DFT results

formula, space group, case, method, remark, result, experimental value
hafnium(II) chloride, P6_3/mmc, temperature: 300, HSE06+D3, -, lattice thermal conductivity in its best direction at 300 K by the Boltzmann equation in HSE06 74.80 W/(m K); mean lattice thermal conductivity with one isotope of each element at 300 K by the Boltzmann equation in HSE06 55.89 W/(m K); share of the heat-carrying phonons' scattering that is by four-phonon collisions at 300 K by the Boltzmann equation in HSE06 6.4 %; free path beyond which half of the heat is carried at 300 K by the Boltzmann equation in HSE06 164.7 nm; lattice thermal conductivity along a at 300 K by the Boltzmann equation in HSE06 74.80 W/(m K); lattice thermal conductivity along b at 300 K by the Boltzmann equation in HSE06 74.80 W/(m K), -
tin(IV) oxide, C2/m, -, DFT-HSE06, -, theoretical least direct gap 2.95 eV, "SnO2 (P42/mnm): band gap 3.6 eV (300 K, optical)"
Sc2AsSe, I41/amd, spin-orbit: if heavy, DFT-r2SCAN, -, "resistivity at 300 K of a square wire 8 nm wide in r2SCAN, with any correction for spin-orbit coupling 29.4 μΩ cm", -
As2CaY, R-3m, spin-orbit: if heavy, isotropic Eliashberg theory in r2SCAN, -, superconducting temperature by isotropic Eliashberg theory 0.0 K, -
LiMg2SbP, Cmcm, -, "r2SCAN, from the optical spectrum", -, plasma energy of the free electrons 4.00 eV, -
InMgS2(311) surface, Fd-3m, -, DFT-r2SCAN, perhaps lowered by a distortion, surface energy 0.1 J/m², -
CdGaInO6Sn, R3, "temperature: 300, bands: hse06, carriers: electrons, doping: 19", derived from HSE06 and from r2SCAN's bands fitted to HSE06's (with spin-orbit coupling), -, theoretical band gap with spin-orbit coupling 2.89 eV, -
AuBe2Cu, Fm-3m, -, DFT-r2SCAN, -, bulk modulus 160 GPa, -
lutetium triiodide, R-3c, -, DFT-r2SCAN, -, formation energy -1.5 eV per atom, "LuI3 (R-3): formation enthalpy -548 kJ/mol, or -1.42 eV/atom (298 K)"
titanium(IV) carbide(20-21) surface, P6_3/mmc, -, DFT-r2SCAN, -, surface energy 2.4 J/m², TiC (Fm-3m): mean surface energy 1.19 J/m² (face)
CsInP, C2/m, -, DFT-r2SCAN, -, density 4.89 g/cm³; energy above competing phases -45 meV/atom; cohesive energy 2.69 eV/atom, -
F8Rb6Sr, Fm-3m, -, DFT-r2SCAN, -, magnetic moment 0.0 μB per atom, -
AlTa2O6, P42/mnm, -, DFT-r2SCAN, -, volume 11 Å³ per atom, -
Po2Te3Th, Cmcm, -, r2SCAN+D4, -, formation energy -0.6 eV per atom, -
Cr3KTe3, P6_3/m, -, DFT-r2SCAN, -, formation energy -0.6 eV per atom, -
Cu9Sc5Se12, P2, -, r2SCAN+rVV10, -, density 5.78 g/cm³; energy above competing phases 29 meV/atom; cohesive energy 4.49 eV/atom, -